Calculated properties

Formula & Space group & System & Method & Calculated bandgap [eV] & observed \\
\hline
β-BiI & - & - & r2SCAN0 & 1.97 & band gap 0.14 eV (ARPES on cleaved) \\
Pb2ZrTiO6 & P4/mmm & on the lattice of Ba2ZrTiO6 & PBE0 & 4.02 & - \\
ScAlSb2 & P4/mmm & - & PBE & 0.00 & - \\
LuCoMnO4 & R3m & -4.5% biaxial strain in the (0001) plane & WC & 0.00 & - \\
Ba2TiTaO6 & P4/mmm & - & PBE+U & 0.00 & - \\
LaAsTe3 & P21/m & +1.5% uniaxial strain along [100] & LDA & 0.00 & - \\
InP & - & +2% biaxial strain in the (001) plane & PBEsol & 0.37 & unstrained InP (cubic (-43m), F-43m): band gap 1.35 eV \\
GePb7C7Sn & P3m1 & - & r2SCAN & 0.00 & - \\
tetragonal BaTiO3 & P4mm & - & HSE06 & 3.31 & band gap 3.3 eV (tetragonal) \\
Li2Sr6SbAsO12 & R-3 & -1.6% biaxial strain in the (11-20) plane & RPBE+D3 & 3.49 & - \\
TiVSi4 & F222 & +2% biaxial strain in the (100) plane, other dimensions held & r2SCAN & 0.00 & - \\
Cu2CdSiTe4 & I-42m & at 4 GPa & r2SCAN & 0.81 & - \\